{"formula": "Al1 Mg1 O4 Sc1", "sg": "#160", "xc": "r2SCAN shifted to the HSE06 gap", "refractive index at long wavelengths": 1.80, "electronic permittivity": 3.25, "refractive index at 589 nm": 1.83, "birefringence at long wavelengths": 0.070, "birefringence at 589 nm": 0.074, "Abbe number": 46, "experiment": "Al1 Mg1 O4 Sc1 (YbFe2O4 type, R-3m): refractive index = 1.8409 (single crystal, at 589 nm, in the basal plane, variable angle spectroscopic ellipsometry)"}
{"formula": "Bi1 Ca1 Hg1 Na1", "sg": "#216", "xc": "r2SCAN+rVV10 shifted to the HSE06 gap", "refractive index at long wavelengths": 5.33, "electronic permittivity": 28.4, "refractive index at 589 nm": 2.61, "onset of direct absorption at 1 per μm [eV]": 0.56, "computed onset above band gap [eV]": 0.25, "onset of direct absorption at 10 per μm [eV]": 0.98}
{"formula": "Ba2 S1 Te1", "sg": "#123", "xc": "r2SCAN+rVV10 shifted to the HSE06 gap", "refractive index at long wavelengths": 2.23, "electronic permittivity": 4.97, "refractive index at 589 nm": 2.40, "birefringence at long wavelengths": 0.011, "birefringence at 589 nm": 0.025, "onset of direct absorption at 1 per μm [eV]": 2.76}
{"formula": "Ge2 Hf1 K2 O7", "sg": "#15", "xc": "r2SCAN shifted to the HSE06 gap", "refractive index at long wavelengths": 1.74, "electronic permittivity": 3.02, "refractive index at 589 nm": 1.76, "birefringence at long wavelengths": 0.049, "birefringence at 589 nm": 0.052, "Abbe number": 51}
{"formula": "B12 Cl1 H12 K3", "sg": "#166", "xc": "r2SCAN shifted to the HSE06 gap", "refractive index at long wavelengths": 1.75, "electronic permittivity": 3.07, "refractive index at 589 nm": 1.78, "birefringence at long wavelengths": 0.006, "birefringence at 589 nm": 0.007, "Abbe number": 43}
{"formula": "I6 Na1 Tl5", "sg": "#12", "xc": "r2SCAN+rVV10 shifted to the HSE06 gap", "refractive index at long wavelengths": 2.31, "electronic permittivity": 5.36, "refractive index at 589 nm": 2.48, "birefringence at long wavelengths": 0.016, "birefringence at 589 nm": 0.021, "Abbe number": 10}
{"formula": "marcasite-type ruthenium ditelluride", "xc": "r2SCAN shifted to the HSE06 gap", "refractive index at long wavelengths": 3.97, "electronic permittivity": 15.7, "refractive index at 589 nm": 4.78, "birefringence at long wavelengths": 0.382, "birefringence at 589 nm": 0.669, "onset of direct absorption at 1 per μm [eV]": 1.73}
{"formula": "PbHgIn2I4", "sg": "C2/m", "xc": "r2SCAN+rVV10 shifted to the HSE06 gap", "refractive index at long wavelengths": 2.88, "electronic permittivity": 8.30, "refractive index at 589 nm": 3.54, "birefringence at long wavelengths": 0.365, "birefringence at 589 nm": 0.887, "onset of direct absorption at 1 per μm [eV]": 1.90}
{"formula": "Br1 Cl1 Cs1", "sg": "#139", "xc": "r2SCAN+rVV10 shifted to the HSE06 gap", "refractive index at long wavelengths": 1.93, "electronic permittivity": 3.71, "refractive index at 589 nm": 2.10, "birefringence at long wavelengths": 0.879, "birefringence at 589 nm": 1.245, "onset of direct absorption at 1 per μm [eV]": 3.30}
{"formula": "monoclinic dimagnesium diborate", "xc": "r2SCAN shifted to the HSE06 gap", "refractive index at long wavelengths": 1.61, "electronic permittivity": 2.61, "refractive index at 589 nm": 1.63, "birefringence at long wavelengths": 0.062, "birefringence at 589 nm": 0.064, "Abbe number": 80, "experiment": "refractive index = 1.639 (suanite, at 589 nm, biaxial crystal)"}
{"formula": "La3CmO7", "sg": "Cmcm", "xc": "r2SCAN shifted to the HSE06 gap", "refractive index at long wavelengths": 2.25, "electronic permittivity": 5.08, "refractive index at 589 nm": 2.37, "birefringence at long wavelengths": 0.202, "birefringence at 589 nm": 0.309, "onset of direct absorption at 1 per μm [eV]": 1.39}
{"formula": "Ge1 Hg1 Se4 Tl2", "sg": "#121", "xc": "r2SCAN+rVV10 shifted to the HSE06 gap", "refractive index at long wavelengths": 3.06, "electronic permittivity": 9.39, "refractive index at 589 nm": 3.81, "birefringence at long wavelengths": 0.152, "birefringence at 589 nm": 0.046, "onset of direct absorption at 1 per μm [eV]": 1.68}
{"formula": "Al1 Ga1 Sr2 Te5", "sg": "#36", "xc": "r2SCAN+rVV10 shifted to the HSE06 gap", "refractive index at long wavelengths": 2.87, "electronic permittivity": 8.22, "refractive index at 589 nm": 3.27, "birefringence at long wavelengths": 0.247, "birefringence at 589 nm": 0.450, "onset of direct absorption at 1 per μm [eV]": 1.56}
{"formula": "LaZn3As3", "sg": "P63/mmc", "xc": "r2SCAN shifted to the HSE06 gap", "refractive index at long wavelengths": 3.50, "electronic permittivity": 12.3, "refractive index at 589 nm": 4.49, "birefringence at long wavelengths": 0.024, "birefringence at 589 nm": 0.485, "onset of direct absorption at 1 per μm [eV]": 1.45}
{"formula": "Cl4 Cu1 Sc1", "sg": "#15", "xc": "r2SCAN+rVV10 shifted to the HSE06 gap", "refractive index at long wavelengths": 1.94, "electronic permittivity": 3.78, "refractive index at 589 nm": 2.02, "birefringence at long wavelengths": 0.118, "birefringence at 589 nm": 0.142, "Abbe number": 14}
{"formula": "Ca1 O8 Ti4", "sg": "#2", "xc": "r2SCAN+U shifted to the HSE06 gap", "refractive index at long wavelengths": 2.09, "electronic permittivity": 4.36, "refractive index at 589 nm": 2.26, "birefringence at long wavelengths": 0.421, "birefringence at 589 nm": 0.816, "onset of direct absorption at 1 per μm [eV]": 1.76}